Simulation summary

Cd₂Se₃Zn in I-4m2, no. 119 (under 3 GPa) was studied in MS2, where its calculated smallest direct gap equals 1.132 eV. When Cd2Se3Zn (alloy, P63mc) at ambient pressure is measured, the band gap is 1.99 eV (295 K, photoluminescence). CsRbSeZn in F-43m, no. 216 (using the CsRbZnTe cell parameters) was studied in revM11, where its calculated smallest direct gap equals 6.775 eV. AlGa₄Sb₅ in R3m, no. 160 was studied in HSE06 hybrid DFT, where its calculated smallest direct gap equals 0.865 eV. In experiments on Al0.2Ga0.8Sb (alloy, F-43m), the band gap is 0.94 eV (300 K, cast ingot, p-type 8.6e17 to 2.8e18 cm-3, optical). Within HSE06+D3, trigonal elemental selenium (biaxially strained by -1.5% in the (10-10) plane) is found to have a calculated smallest direct gap of 2.581 eV. Experiment gives unstrained Se (P3221) a smallest direct gap of 1.95 eV (at an unstated temperature). zinc-blende gallium monoarsenide (+2.4% uniaxial deformation along [111]) was studied in N12-SX, where its calculated smallest direct gap equals 1.202 eV, its energy relative to the unstrained cell equals 7.331 meV/atom and its uniaxial stress, positive in tension equals 3.115 GPa. When unstrained GaAs (zincblende, F-43m) is measured, the band gap is 1.43 eV. AlIrOsTi in F-43m, no. 216 was studied in HSE06 hybrid DFT, where its calculated smallest direct gap equals 1.355 eV. Within DFT (PBEsol), zinc-blende GaN in F-43m (+3% uniaxial strain along [111]) is found to have a calculated smallest direct gap of 1.483 eV. As measured, unstrained GaN (zincblende, F-43m) has a band gap of 3.27 eV (direct). Within DFT (PBEsol), KNCO in R3m is found to have a calculated smallest direct gap of 4.708 eV. strontium metaniobate (SrNb₂O₆) in C2/m, no. 12 was studied in HSE06 hybrid DFT, where its calculated smallest direct gap equals 5.207 eV. Measurements on SrNb2O6 (P21/c) find a band gap of 4.18 eV (powder, UV-vis diffuse reflectance absorption edge). As₁₂Mg₄P₆S in I-43m, no. 217 was studied in HSE06 hybrid DFT, where its calculated smallest direct gap equals 1.102 eV and its hole mass (harmonic mean over directions) equals 0.678 m_e. Within BEEF-vdW, HfP₄Pt₄Ti₂ in I-42m, no. 121 is found to have a calculated smallest direct gap of 1.053 eV. Within DFT-LDA, PdF2-type magnesium difluoride (under 4 GPa) is found to have a calculated smallest direct gap of 7.303 eV. Experiment gives MgF2 (P42/mnm) at ambient pressure an optical gap of 11.8 eV (single crystal, approximate one-photon absorption edge).